{"formula": "trigonal SnZn2O3", "sg": "P3m1, no. 156", "xc": "DFT (PBEsol)", "theoretical electronic band gap [eV]": 0.0}
{"formula": "hexagonal Nd3Mn8Sn4", "sg": "P63mc, no. 186", "xc": "DFT (PBE)", "lattice parameter along the a axis [Å]": 9.237, "c-axis lattice parameter [Å]": 7.812}
{"formula": "orthorhombic ScPb2NbO6", "sg": "Pmm2, no. 25", "xc": "r2SCAN meta-GGA", "theoretical smallest direct gap [eV]": 2.755, "lab value": "ScPb2NbO6 (alloy, Pm-3m): band gap = 3.2 eV (optical absorption edge)"}
{"formula": "monoclinic HfWO4", "sg": "P21, no. 4", "case": "+3.6% uniaxial strain along [100]", "xc": "r2SCAN meta-GGA", "mean atomic volume [Å³ per atom]": 11}